First-principles data

When ordered Ge1.5Si1.5N4 (space group C2) (+2.4% biaxial strain parallel to (010)) is calculated with DFT (PBE) (remark: doubtful), the reciprocal of the direction-averaged inverse hole effective mass is 1.473 m₀.
When anti-CdCl2-type Cs2O is calculated with DFT (r2SCAN), the me* is 0.38 m₀.
When NaLaTe2 (space group R-3m) is calculated with DFT (PBEsol), the volume is 33.5 Å3/atom.
When Na3VO4 (space group I-42m) is calculated with r²SCAN+SOC, the volume is 14.7 Å3/atom.
When TlCl (space group Cmcm) is calculated with HSE06@PBE, the calculated smallest valence-to-conduction band gap at the same k-point is 2.902 eV. In the lab, TlCl (CsCl structure, Pm-3m) shows a smallest direct gap of 3.41 eV (4.2 K, X6+ to X6-).
When CdSnSe2 (space group P3m1) (on the lattice of CdZnSe2) is calculated with DFT (PBEsol), the min. optical phonon freq. at Γ (imag. as negative) is -54.97 1/cm.
We ran RPBE on NbW3S3Se5 (space group Cm) (remark: doubtful: it includes the strain energy of another functional's geometry) and found that its E_form is -0.59 eV atom⁻¹.
We ran DFT (PBEsol) on ZrHfC2 (space group P4/mmm) and found that its density of states within about 0.2 eV of the Fermi energy is 0.145 states/eV per atom.
We ran DFT (PBEsol) on VSi2C2Sn (space group P3m1) and found that its magnetic moment is 0.24 μ_B/atom.
When Sr2HfGeO6 (space group Fm-3m) is calculated with DFT (PBEsol), the reciprocal of the direction-averaged inverse hole effective mass is 1.102 m₀.
When TaNb3Se6 (space group Pm) is calculated with DFT (PBE), the calculated energy gap is 0.00 eV.
When TaSbO5 (space group I4mm) is calculated with HSE06@PBE, the calculated energy gap is 3.74 eV.
When Er2CH2 (space group I-4m2) is calculated with DFT (PBEsol), the density of states within about 0.2 eV of the Fermi energy is 1.998 states/eV per atom, the spin polarization ratio near the Fermi energy is -95.93 % and the largest atomic spin magnetic moment is 2.724 μ_B.
When MgZnHf2O6 (space group R3) is calculated with GLLB-SC, the calculated smallest valence-to-conduction band gap at the same k-point is 7.559 eV.
When MoReS2Se2 (space group P3m1) is calculated with DFT (LDA), the density of states within about 0.2 eV of the Fermi energy is 0.478 states/eV per atom.
We ran CHGNet 0.3.0 (machine-learned potential) on La2YLuO6 (space group P3m1) (under uniaxial strain of +1.5% in the [11-20] direction) and found that its volume is 15.0 Å3/atom.
We ran RPBE on HgMg2Se3 (space group P-3m1) and found that its volume is 23.0 Å3/atom.
We ran DFT (PBEsol) on ordered Zr0.25Ti0.75Si0.75Ge0.25 (space group Pm) (-0.75% biaxial strain parallel to (010)) and found that its volume is 15.4 Å3/atom.
We ran DFT (r2SCAN) on HfSnTe2Se2 (space group C2) (under uniaxial strain of -1.5% in the [100] direction) and found that its volume is 36.4 Å3/atom.
When La2Au2GeIn (space group P3m1) (under uniaxial strain of +2% in the [1-100] direction) is calculated with DFT (PBE), the volume is 25.6 Å3/atom.
We ran PBE+D3(BJ) on TaMoS2Se2 (space group P3m1) and found that its E_form is -0.91 eV atom⁻¹.
When SnSi6C7 (space group R3m) is calculated with LAK, the me* is 0.41 m₀.
We ran DFT (PBE) on cubic BaTiO3 (under uniaxial strain of -2.4% in the [110] direction) (remark: without LO-TO splitting) and found that its maximum zone-center phonon frequency (no LO-TO splitting) is 475 1/cm. Measurements on unstrained BaTiO3 (P4mm) find a highest zone-centre phonon of 515 cm⁻¹ (single crystal, Raman).
When 2H-Si (under uniaxial strain of +2.4% in the [0001] direction) is calculated with modified Tersoff (force field) (remark: without LO-TO splitting), the maximum zone-center phonon frequency (no LO-TO splitting) is 608 1/cm. In experiments on unstrained Si (4-layer polytype, P63/mmc), the highest zone-centre phonon is 516 cm⁻¹ (powder, Raman at room temperature).
We ran DFT (r2SCAN) on Nb5CN4 (space group R-3m) (at 20 GPa) and found that its unit-cell parameter a is 3.077 Å, its lattice parameter c is 37.56 Å, its ρ_calc is 8.612 g/cm^3, its nearest-neighbor distance averaged over all atoms is 2.159 Å, its smallest first-neighbour distance of nitrogen is 2.155 Å and its maximum distance from N to its first-shell neighbors is 2.224 Å.
We ran DFT (PBE) on ordered Sn0.5Si0.5O2 (space group Cmmm) (-3% biaxial strain parallel to (100)) and found that its calculated smallest valence-to-conduction band gap at the same k-point is 2.610 eV.
We ran rev-vdW-DF2 on Ge2ZnO3 (space group P4mm) and found that its volume is 15.0 Å3/atom.
We ran DFT (LDA) on ordered Si0.5Ge0.5 (space group P3m1) and found that its volume is 20.8 Å3/atom.
When ScGa2AlO6 (space group Cm) (+1.5% biaxial strain parallel to (100)) is calculated with LAK (remark: doubtful), the reciprocal of the direction-averaged inverse hole effective mass is 2.720 m₀.
When a 2D sheet of MgCl2 is calculated with PET-MAD-S 1.6 (machine-learned potential), the E_form is -2.16 eV atom⁻¹.
When ordered SnS0.25Se0.25Te0.5 (space group Pm) is calculated with PET-OMAD-S (machine-learned potential), the E_form is -0.34 eV atom⁻¹.
When CdSSe4 (space group Pmn2_1) (under uniaxial strain of -1.6% in the [100] direction) is calculated with DFT (LDA), the me* is 0.29 m₀.